Calculated properties

* 211 MAX phase Nb2AlC: optB88-vdW isotropic shear modulus 112 GPa, isotropic Young's modulus 278 GPa, isotropic Poisson's ratio 0.235, elastic constant C11 308 GPa, elastic constant C12 92.9 GPa, elastic constant C13 120 GPa [measured: shear modulus 117 GPa (polycrystal, ultrasonic speeds of sound), Young's modulus 286 GPa, Poisson's ratio 0.21]
* barium samarium titanium oxide (BaSm2Ti4O12) (Pm, No. 6): LDA electronic permittivity 6.17